Calculated properties

Crystal  Space group  System  expt.  Functional  Remark  Result
Ag5Pd3Al  Imm2  (010) biaxial strain, ε = -2.4%  -  PBEsol  -  density of states within about 0.2 eV of the Fermi energy 0.285 states/eV per atom; ΔE vs. the undeformed cell 11.19 meV/atom; average of the two in-plane principal stresses (tension taken as positive) -4.565 GPa
YIn2Ga2As5  Immm  -  -  MACE-MPA-0 (machine-learned potential)  -  V/N 22.2 Å³ per atom
Co2Pt3Ni2  I4mm  -  -  PBEsol  -  net magnetic moment μ 0.84 μB/atom
Ba2ZnB2O6  R-3m  -  -  r2SCAN  -  ΔHf -2.70 eV/atom
Mg2NiLi  Fm-3m  -  -  HSE06  -  compression modulus 55 GPa
Fe4Co4SiGe3  Cc  -  -  HSE06  doubtful: it includes the strain energy of another functional's geometry  ΔHf -0.04 eV/atom
CsTlCu2Br4  I222  -  -  HSE06  doubtful: it relaxed to a cell whose proportions differ from the given one's by over 8%  V/N 37.7 Å³ per atom
AlGaS2  Cm  on the lattice of AlGaSe2  -  HSE06+D3  -  calculated bandgap energy 2.35 eV
InGa6N4As3  R3m  (0001) biaxial strain, ε = +1%  -  optPBE-vdW  -  density of states within about 0.4 eV of the Fermi energy 0.104 states/eV per atom
MnRhAgSn  F-43m  -  -  LAK  -  density of states within about 0.2 eV of the Fermi energy 0.461 states/eV per atom; Fermi velocity averaged over the Fermi surface 7.013 10⁵ m/s; spin polarization near EF -9.03 %; maximum local spin moment 4.175 Bohr magnetons
Al6VCrMn8  I4/mmm  -  -  PET-OMat-S (machine-learned potential)  -  compression modulus 138 GPa
MgCdBe2Se4  P3m1  -  -  PBEsol  -  lowest optical phonon frequency at Γ (imaginary shown as negative) 27.27 1/cm; ε∞ (isotropic average) 6.170; polarization-averaged long-wavelength refractive index 2.484
Ni4S  I-42m  lattice parameters set to Pd4S values  -  PBEsol  -  net magnetic moment μ 0.32 μB/atom
N-niobium pentoxide  -  (100) biaxial strain, ε = +1.5%  unstrained Nb2O5 (C2/c): volume = 11.91 Å³/atom (diffraction)  r²SCAN+rVV10  -  V/N 14.3 Å³ per atom
MgPt2Al  P4/mmm  -0.5% uniaxial strain along [001]  -  HSE06  -  calculated bandgap energy 0.00 eV
SrCaO2  R-3m  +2% biaxial strain in the (0001) plane, other dimensions held  -  PET-OMat-S+D3(BJ) (machine-learned potential)  -  ΔE vs. the undeformed cell 8.811 meV/atom; average of the two in-plane principal stresses (tension taken as positive) 4.372 GPa
In5Al2Sb7  I-4m2  -  -  PET-OMat-S (machine-learned potential)  -  lowest optical phonon frequency at Γ (imaginary shown as negative) 28.15 1/cm
C10H14O4Pt  P-1  -  a = 5.724, b = 7.075, c = 7.942 Å (single crystal, 200 K, single-crystal X-ray diffraction, on the paper's own axes)  HSE06+D3  -  a-axis length 5.792 angstrom; cell length b 6.886 angstrom; unit cell dimension c 7.891 angstrom; ρ_calc 2.409 g/cm³; mean nearest-neighbour distance 1.171 angstrom; shortest Pt–neighbor distance in the first coordination shell 1.982 angstrom
VGa2  Fddd  -  -  MACE-MPA-0 (machine-learned potential)  -  GH 47.54 GPa; VRH Young's modulus 116.7 GPa; Poisson's ratio (Voigt–Reuss–Hill average) 0.228; longitudinal acoustic velocity (polycrystalline average) 4.665 km s⁻¹; vt (polycrystal) 2.771 km s⁻¹; θD from the mean sound velocity 355.1 K
Co2RuNi2Al5  P4mm  -3% uniaxial strain along [001]  -  PBEsol  -  density of states within about 0.2 eV of the Fermi energy 0.422 states/eV per atom; spin polarization near EF -0.48 %; maximum local spin moment 0.289 Bohr magnetons; ΔE vs. the undeformed cell 9.377 meV/atom; σ_uniaxial (tensile > 0) -8.746 GPa
Zr4HfSiN2  P-6m2  (0001) biaxial strain, ε = +1.2%  -  MACE-MPA-0 (machine-learned potential)  -  V/N 17.0 Å³ per atom
PbHg2Se2Te  Immm  -  -  LDA  doubtful: it includes the strain energy of another functional's geometry  ΔHf -0.25 eV/atom
MgMn3Te4  P-43m  -  -  PBEsol  not the ground state  GH 10.54 GPa; VRH Young's modulus 29.20 GPa; c11 51.01 GPa; c12 37.91 GPa; c44 14.51 GPa; maximum local spin moment 4.293 Bohr magnetons
WFePt6  P4/mmm  -  -  PBEsol  -  compression modulus 280 GPa